crystal, symmetry, case, measured, functional, remark, result
GaBAsP, R3m, -, -, r2SCAN+rVV10, -, mean atomic volume 16.8 Å3/atom
löllingite-type RuAs2, -, "(001) biaxial strain, ε∥ = +3%, ε⊥ = 0", -, PBE, -, lowest optical-branch frequency at the BZ center (negative for an imaginary mode) 116.6 cm^-1
As4S3Te3, No. 71, -, -, LDA, -, density of electronic states g(E) within roughly 0.2 eV on either side of the Fermi level 0.500 states/eV per atom
SnSSe, No. 186, (0001) plane strained biaxially by -1.5%, -, PBE+D3(BJ), -, lowest optical-branch frequency at the BZ center (negative for an imaginary mode) 24.16 cm^-1
CrNiAs2Se6, No. 5, at 4 GPa, -, rev-vdW-DF2, -, density of electronic states g(E) within roughly 0.2 eV on either side of the Fermi level 0.294 states/eV per atom; spin polarisation of the electronic states near the Fermi level -4.02 %; max. atomic spin moment ms 2.278 μB
OsAs2, Pnnm, on the lattice of FeAs2, -, r2SCAN, -, bulk modulus 317 GPa
olivine LiFePO4, -, (100) plane strained biaxially by -0.8%, "unstrained LiFePO4 (Pnma): volume 10.40 Å³/atom (293 K, diffraction)", PBE, not the ground state, mean atomic volume 10.5 Å3/atom
InGe2SbS5, -, "ultrathin sheet, +3.6% in-plane biaxial strain", -, r2SCAN, -, mean nearest-neighbour (NN) spacing 2.684 angstrom; thickness excluding van der Waals radii 12.04 angstrom; shortest S–X distance (X in the first shell) 2.559 angstrom; d_max from S to its first coordination shell 2.924 angstrom
WReS3Se, -, sheet, -, PBE, -, density of electronic states g(E) within roughly 0.2 eV on either side of the Fermi level 0.541 states/eV per atom
CrNbSe4, -, "ultrathin sheet, -1.2% in-plane biaxial strain", -, MACE-MPA-0 (machine-learned potential), -, energy difference ΔE with respect to the unstrained lattice 1.509 meV per atom; average in-plane stress (tensile positive) -0.603 N/m
MgZnO2, No. 8, (001) plane strained biaxially by -2%, -, PBEsol, doubtful, reciprocal of the direction-averaged inverse hole effective mass 0.916 mₑ
Mn3Cu3O8, R-3m, -, -, PBE+U, -, max. atomic spin moment ms 3.680 μB
K2LiInCl6, No. 123, -, -, PBEsol, -, mean atomic volume 26.4 Å3/atom
TlBr, -, "ultrathin sheet, +1.6% in-plane biaxial strain", -, PW91, -, energy difference ΔE with respect to the unstrained lattice 1.892 meV per atom; average in-plane stress (tensile positive) 0.390 N/m
Sn5Ge3, No. 8, "Cm site ordering, fraction of unlike pairs = 50%", -, PBEsol, -, mean atomic volume 30.0 Å3/atom
Si5C3Ge2, No. 160, (0001) plane strained biaxially by +1%, -, GFN1-xTB (tight binding), doubtful: it relaxed to a cell whose proportions differ from the given one's by over 8%, density of electronic states g(E) within roughly 0.2 eV on either side of the Fermi level 0.097 states/eV per atom; energy difference ΔE with respect to the unstrained lattice 1.919 meV per atom; mean in-plane stress (negative in compression) 2.208 GPa
Li6O2ClBr, P4/mmm, +3.6% uniaxial strain along [001], -, PBEsol+D3(BJ), -, calculated min. direct gap 4.509 eV
CsSbP2O8, No. 147, -1.6% uniaxial strain parallel to [0001], -, PBEsol, -, average transverse strain 0.281 %
ZnSnPAs, No. 25, -, -, MACE-MPA-0 (machine-learned potential), -, ΔEf -0.19 eV per atom
SrAl2PbO6, P4/mmm, -, -, r2SCAN, -, ΔEf -2.47 eV per atom
MnAs, No. 62, -, -, PET-OMat-S (machine-learned potential), -, mean atomic volume 14.1 Å3/atom
HfZrS3Se, No. 156, (0001) plane strained biaxially by +3.6%, -, GLLB-SC, -, calculated min. direct gap 2.231 eV
GaBAsSb, No. 156, -, -, PBE, -, ΔEf 0.22 eV per atom
BaCaF4, R-3m, +0.75% biaxial strain in the (11-20) plane, -, PBE, -, effective mass of electrons 0.51 mₑ